Computed values

formula & symmetry & case & theory & computed E_g (direct) [eV] & experiment \\
\hline
Cu2HgS4Ti & I-42m & - & PBE0 & 2.183 & - \\
Cd2HgSSe2 & Cmc21 & - & DFT (PBEsol) & 0.193 & - \\
MgTe & R3m & at 1.5 GPa & hybrid DFT (HSE06) & 3.465 & MgTe (F-43m) at ambient pressure: band gap 3.5 eV (quoted in the Experimental column of Table 1) \\
ordered In0.25Ga0.75P0.75As0.25 & R3m & -1.5% isotropic strain within the (0001) plane & GW (G₀W₀@HSE06) & 1.471 & - \\
ZnSiN2 & I-42d & at 2.5 GPa & DFT (r2SCAN) & 3.965 & - \\
Ca3SeTe2 & P-3m1 & - & DFT (r2SCAN) & 2.908 & - \\
CuAl2AsSe2 & I-4m2 & - & hybrid DFT (HSE06) & 1.880 & - \\
CaS3 & Aea2 & -0.75% isotropic strain within the (001) plane & PBE0 & 2.602 & - \\
ordered Mg0.8Cd0.2S & I-4m2 & - & mBJ & 4.076 & - \\
MgZn4SeTe4 & R3m & at 1 GPa & OFR2 & 1.052 & - \\
FrNbS4Tl2 & I-42m & uniaxial strain ε = -0.8% along [110] & hybrid DFT (HSE06) & 3.345 & - \\
BaBi2O2SrTe3 & Cm & in the unit cell of BaSrBi2O2Se3 & HSE12s & 1.541 & - \\